Calculated properties

With HSE, we obtain for monazite LaCrO4 a volume of 13.7 Å³/atom.

With HSE, we obtain for Ta2VO6 in #136 a volume of 11.6 Å³/atom. In the lab, it shows a volume of 11.05 Å³/atom (diffraction).